Simulation summary

With AM05, we obtain for hcp CrH a shear modulus (isotropic average) of 177 GPa, a Young's modulus of a randomly oriented polycrystal of 436 GPa, a Poisson's ratio (polycrystalline average) of 0.231, a second-order elastic constant C11 of 473 GPa, a second-order elastic constant C12 of 179 GPa and a second-order elastic constant C13 of 153 GPa.
With rev-vdW-DF2, we obtain for Ba2CuTeO6 (space group No. 12) a formation enthalpy of -1.94 eV atom⁻¹.
With HSEsol, we obtain for ZrMo2 Laves phase a second-order elastic constant C33 of 297 GPa, a second-order elastic constant C44 of 77.4 GPa and a second-order elastic constant C66 of 77.4 GPa.
With optB88-vdW, we obtain for olivine-type Mg2GeSe4 a volume of 24.3 Å3/atom.
With PBE0, we obtain for La5Si3 (space group No. 140) a lattice parameter a of 8.021 Å and a unit-cell edge length c of 13.936 Å. In experiments on it, a = 7.976, c = 14.107 Å (diffraction).
With r2SCANh, we obtain for cubic CsCaCl3 a computed VBM–CBM gap of 6.87 eV.
With r2SCAN meta-GGA, we obtain for Y5Sn3 (space group P63/mcm) a net magnetization of 0.05 Bohr magnetons per atom.
Calculations on InNbO4 (space group P2/c) with B3LYP yield a compression modulus of 176 GPa. In the lab, InNbO4 (P2/c) shows a bulk modulus of 179 GPa (powder, synchrotron X-ray diffraction under pressure).
With r2SCAN-L, we obtain for rocksalt SrS an ωTO(Γ) of 188 cm-1. When it is measured, the zone-centre TO phonon is 194 cm⁻¹ (NaCl type).
With GGA-PBE, we obtain for D03-ordered Fe3Al a compression modulus of 174 GPa. Experimentally, it has a bulk modulus of 136 GPa (298 K, isothermal).
Calculations on melilite-type Sr2MgSi2O7 with SCAN yield a lattice parameter a of 7.987 Å and a unit-cell edge length c of 5.142 Å. In the lab, it shows a = 8.01, c = 5.164 Å (powder X-ray diffraction).
Calculations on Cs2AgBiCl6 double perovskite (space group No. 225) with HSE06, corrected for spin-orbit coupling yield a computed direct band gap of 2.97 eV.
Calculations on LiYF4 (space group I41/a) (on the r2SCAN structure) with r2SCANh yield a computed direct band gap of 10.01 eV. As measured, it has a band gap of 10.3 eV (scheelite, single crystal).
With r2SCANh, we obtain for D019 Mg3Cd a Debye temperature TD of 318 K. As measured, Mg3Cd (P63/mmc) has a Debye temperature of 290 K (calorimetric, low-temperature limit).
With optB86b-vdW, we obtain for BaMnO3 (space group No. 186) a spin moment at the Mn site of 2.17 μB. Measurements on BaMnO3 (hexagonal, P63/mmc) find an ordered moment of 3 μB (for Mn, 1.8 K).
Calculations on In(OH)3 (space group No. 148) (on the r2SCAN structure) with PBE0 yield a computed direct band gap of 5.49 eV. As measured, In(OH)3 (Im-3) has a band gap of 5.15 eV.
Calculations on AlTi4N3 (space group No. 194) with PBE+D3 yield a second-order elastic constant C33 of 393 GPa, a second-order elastic constant C44 of 175 GPa and a second-order elastic constant C66 of 162 GPa.
Calculations on LaPO4 (space group No. 14) with revTPSS yield a computed VBM–CBM gap of 5.04 eV. When it is measured, the optical gap is 8.0 eV (host exciton creation energy near 10 K).
With PBE0, we obtain for rutile CrO2 (space group No. 136) a formation enthalpy of -1.89 eV atom⁻¹. When it is measured, the formation enthalpy is -598 kJ/mol (298 K).
Calculations on RbAuI3 (space group No. 12) with r2SCANh yield a computed direct band gap of 1.51 eV.
Calculations on alpha-Ta2C with GGA-PBEsol yield a formation enthalpy of -0.66 eV atom⁻¹. In experiments on Ta2C (P-3m1), the formation enthalpy is -51 kcal/mol (298 K).
With r2SCAN meta-GGA, we obtain for Heusler Co2TiSn a formation enthalpy of -0.37 eV atom⁻¹. In the lab, it shows a formation enthalpy of -154 kJ/mol (powder, 298 K, high-temperature direct synthesis calorimetry).
Calculations on spinel Co3S4 with vdW-DF-cx yield a formation enthalpy of -0.55 eV atom⁻¹. Experiment gives Co3S4 (Fd-3m) a formation enthalpy of -358.99 kJ/mol (298 K).
Calculations on T′-Nd2CuO4 (space group No. 139) with vdW-DF3-opt2 yield a formation enthalpy of -2.77 eV atom⁻¹.
With revPBE, we obtain for Ba2TiGe2O8 (space group No. 35) (remark: of the electrons alone, at long wavelengths) an index of refraction of 1.84 and a birefringence Δn of 0.0480.
Calculations on Ga2Sn2S5 (space group No. 33) with r2SCAN meta-GGA yield a volume of 24.2 Å3/atom. As measured, it has a volume of 23.33 Å³/atom (diffraction).
With HSE06 hybrid DFT, we obtain for PbF2 (space group No. 225) (on the r2SCAN structure) (remark: on the structure from r²SCAN, of the electrons alone, at long wavelengths) an index of refraction of 1.74 and a birefringence Δn of 0.000. Experiment gives it a refractive index of 1.767 (CaF2 type, at 589 nm).
With CAM-B3LYP, we obtain for manganosite (MnO) (on the r2SCAN+U structure) a computed direct band gap of 6.92 eV.
With HSE06 hybrid DFT, we obtain for CdP4 (space group No. 14) (on the r2SCAN structure) a computed direct band gap of 1.21 eV. In the lab, CdP4 (P21/c) shows an optical gap of 1.0 eV (monoclinic, polycrystal, 300 K, optical absorption edge).
With G0W0 and the Wannier-Mott model, for the lowest exciton, which may be dark or indirect, we obtain for δ-Y2S3 (space group No. 11) (on the r2SCAN structure) (remark: with the binding by the Wannier–Mott model) a computed optical bandgap (Eg^opt) of 2.77 eV. When it is measured, the band gap is 2.58 eV (monoclinic).
With OFR2, we obtain for gray tin (Sn) (remark: without LO-TO splitting) a highest-frequency Γ mode without LO–TO splitting of 186 cm-1. Experimentally, Sn (alpha (diamond cubic), Fd-3m) has a highest zone-centre phonon of 196.7 cm⁻¹ (film, 300 K, Raman mapping).
With MS2, we obtain for alpha-KYbW2O8 a net magnetization of 0.08 Bohr magnetons per atom.